Computed values

Cs2LiCrH6 (P-3m1), spins alternating (0001) planes by r2SCAN => volume 17.0 Å³/atom
GeSi7 (R-3m) by LDA => volume 21.5 Å³/atom
rock-salt CoO, +0.8% isotropic strain within the (110) plane by SOGGA (remark: not the ground state) => volume 8.9 Å³/atom [measured: unstrained CoO (Fm-3m): volume 9.71 Å³/atom (diffraction)]
Gd2Rh3Al (#166) by MACE-MPA-0 (machine-learned potential) => volume 18.4 Å³/atom
Fe6GaAl (P4/mmm) by AM05 => volume 11.6 Å³/atom
Fe2Ni9As (#123), at 7.5 GPa by optPBE-vdW => volume 11.0 Å³/atom
S8O (Pca21) by MACE-MPA-0+D3(BJ) (machine-learned potential) => volume 24.7 Å³/atom [measured: volume 23.66 Å³/atom (diffraction)]
N (R-3c) by HSE06+D3 (remark: doubtful: two programs disagree under rev-vdW-DF2) => volume 21.0 Å³/atom
TbPtC2 (#38) by SevenNet-0 (machine-learned potential) => volume 13.9 Å³/atom
Rh4Cu2In2BC (#139) by CHGNet 0.3.0 (machine-learned potential) => volume 13.7 Å³/atom
CeOF (#129) by SevenNet-l3i5 (machine-learned potential) => volume 13.8 Å³/atom
14H-SiC (#156) by PET-OMat-S (machine-learned potential) => volume 10.5 Å³/atom [measured: volume 10.35 Å³/atom (diffraction)]
Fe3Ni5 (#166) by PET-OMat-S (machine-learned potential) => volume 11.1 Å³/atom
VNi7 (#187) by PBEsol => volume 10.6 Å³/atom
Y3Sc3AsTe5 (Cm) by HSE06 => volume 26.5 Å³/atom
CsGeBiI6 (P312) by mBEEF => volume 51.4 Å³/atom
beta-Li3TaO4, under uniaxial strain of -2% in the [100] direction by PBEsol => volume 9.2 Å³/atom [measured: unstrained Li3TaO4 (C2/c): volume 9.43 Å³/atom (293 K, diffraction)]
VAu (#123) by OFR2 => volume 14.9 Å³/atom
LaBiO3 (#12) by HSE06 => volume 18.3 Å³/atom
ZrGe (#62), at 8 GPa by PBEsol => volume 17.4 Å³/atom
CuPS3 (#136) by r2SCAN => volume 21.0 Å³/atom
Zr2SnSSe5 (#8), -0.8% isotropic strain within the (001) plane by BEEF-vdW => volume 28.1 Å³/atom
BaCaFeN2 (#12) by PET-OMat-S (machine-learned potential) => volume 19.7 Å³/atom
SiTe2 (#194) by LDA+SOC => volume 25.2 Å³/atom
AgCu2AlTe4 (I-42m) by r2SCAN => volume 27.7 Å³/atom
HfZr2C2 (#71) by PBEsol => volume 15.0 Å³/atom
Ca2Pd6B (Fm-3m) by PBEsol => volume 15.5 Å³/atom
BaAg2IrF8 (#10), +3% isotropic strain within the (100) plane by SevenNet-0 (machine-learned potential) => volume 17.2 Å³/atom
MgV2O6 (#12) by r2SCAN (remark: doubtful: this method may have relaxed the cell to another structure than the given one) => volume 13.0 Å³/atom [measured: volume 11.28 Å³/atom (diffraction)]
NiZn2O4 (Imma) by PBEsol => volume 10.1 Å³/atom
NbMo3C4 (Fmm2) by PET-OMat-S (machine-learned potential) => volume 10.7 Å³/atom
MgLi2SiSe4 (I-42m) by PBEsol => volume 23.3 Å³/atom